## B₃N₂P (I4̄m2), at a pressure of 10 GPa
HSE06 results
calculated direct band gap: 2.652 eV

## ordered TlAuSe₁.₅S₀.₅ (Amm2)
PBEsol results
remark: without LO-TO splitting
top zone-centre optical mode: 302 cm⁻¹

## AgH4MoNO4 (I-4)
B1WC results
calculated E_gap: 4.36 eV

## In-Sc-Os compound In₃Sc₂Os (P4/mmm)
vdW-DF3-opt1 results
V/N: 21.6 Å³ per atom

## Al₃AsP₂ (Imm2), (100) in-plane biaxial strain of +0.5%
PBEsol results
length of lattice vector a: 3.903 Å
b lattice parameter: 11.80 Å
lattice parameter c: 5.562 Å
calculated density: 2.823 g/cm³
mean distance to the closest neighbouring atom: 2.387 Å
shortest bond length from P to its first coordination sphere: 2.376 Å

## ordered CsNa₀.₅Li₀.₅Te₀.₅Se₀.₅ (I2₁2₁2₁)
PBEsol results
average electronic part of the relative permittivity: 4.490
long-wavelength index of refraction (isotropic average): 2.119

## As₂Ca₃MgN₆ (P1)
PBEsol results
average electronic part of the relative permittivity: 5.031
long-wavelength index of refraction (isotropic average): 2.243

## Y-Co-In compound YCoIn₂ (Cmcm)
r2SCAN results
calculated density: 7.647 g/cm³
mean distance to the closest neighbouring atom: 2.718 Å
length of lattice vector a: 4.255 Å
b lattice parameter: 10.28 Å
lattice parameter c: 7.499 Å
average nearest-neighbor distance around Co (CN = 9): 2.796 Å

## Ti-Mo compound TiMo₃ (Cmcm), lattice fixed to that of TiV₃
LAK results
mean density of states in a window of roughly ±0.2 eV centred on E_F: 0.639 states/eV per atom

## Ag-Ga compound Ag₂Ga₃ (P3̄m1)
HSE06 results
mean density of states in a window of roughly ±0.2 eV centred on E_F: 0.331 states/eV per atom

## mercury hafnium chloride (HgHfCl₆) (R3̄), uniaxially strained by +4.5% along [0001]
r2SCAN+D3(BJ)-ATM results
remark: without LO-TO splitting
top zone-centre optical mode: 338 cm⁻¹

## MgScNO (P4/mmm), at 12 GPa
mBJ results
calculated direct band gap: 1.865 eV

## La-Sc-Ni-Ga compound LaScNi₂Ga₂ (P3̄m1), lattice fixed to that of LaScNi₂Sn₂
r2SCAN results
remark: doubtful: a control may not isolate what it is meant to, or may not be quite as described
mean distance to the closest neighbouring atom: 2.637 Å

## CaCd₃Cl₄F₄ (Pm)
HSE06+D3(BJ) results
calculated E_gap: 4.92 eV

## Y2TiInN (P4/mmm)
PBEsol results
mean density of states in a window of roughly ±0.2 eV centred on E_F: 0.672 states/eV per atom
spin polarisation in the vicinity of the Fermi level: 19.57 %
G_VRH: 68.36 GPa
Young's modulus (Voigt–Reuss–Hill average): 168.6 GPa
elastic modulus C11: 199.7 GPa
elastic modulus C12: 21.56 GPa

## PbFCl-type FLaSe (P4/nmm)
LDA results
lowest Γ-point phonon frequency excluding acoustic modes (imaginary reported as negative): 85.55 cm⁻¹

## ruthenium nitride (RuN₂) (Pnnm), at a pressure of 3 GPa
PBEsol results
length of lattice vector a: 4.053 Å
b lattice parameter: 4.845 Å
lattice parameter c: 2.662 Å
calculated density: 8.202 g/cm³
mean distance to the closest neighbouring atom: 1.572 Å
shortest bond length from Ru to its first coordination sphere: 2.035 Å
expt.: RuN2 (Pnnm): a = 4.073, b = 4.888, c = 2.707 Å (on the paper's own axes)

## Cs₂O₅SSe (P1)
HSE06 results
lowest Γ-point phonon frequency excluding acoustic modes (imaginary reported as negative): 36.96 cm⁻¹

## Mn₆SSe₂Te₃ (Pm), lattice fixed to that of Mg₆SSe₂Te₃
MACE-MPA-0 (machine-learned potential) results
remark: without LO-TO splitting
top zone-centre optical mode: 234 cm⁻¹

## ordered Ge₀.₂₅Si₀.₇₅ (Pmmn), (001) in-plane biaxial strain of +3%
r2SCAN results
length of lattice vector a: 4.000 Å
b lattice parameter: 8.004 Å
lattice parameter c: 5.364 Å
calculated density: 3.034 g/cm³
mean distance to the closest neighbouring atom: 2.391 Å
shortest bond length from Ge to its first coordination sphere: 2.425 Å

## NaBaAgSnS4 (I-4), at 3 GPa
HSE06 results
calculated direct band gap: 2.853 eV

## barium magnesium oxide (Ba₃MgO₄) (P6₃/mmc)
PBEsol results
largest normal-mode wavenumber at the simulation cell's Brillouin-zone center: 466.0 cm⁻¹

## Ba2Nb2O7 (C2/m), +1.5% uniaxial strain along [010]
MACE-MPA-0 (machine-learned potential) results
V/N: 21.3 Å³ per atom

## indium aluminum antimonide (In₂Al₅Sb₇) (I4̄m2)
PBEsol results
formation energy: -0.10 eV per atom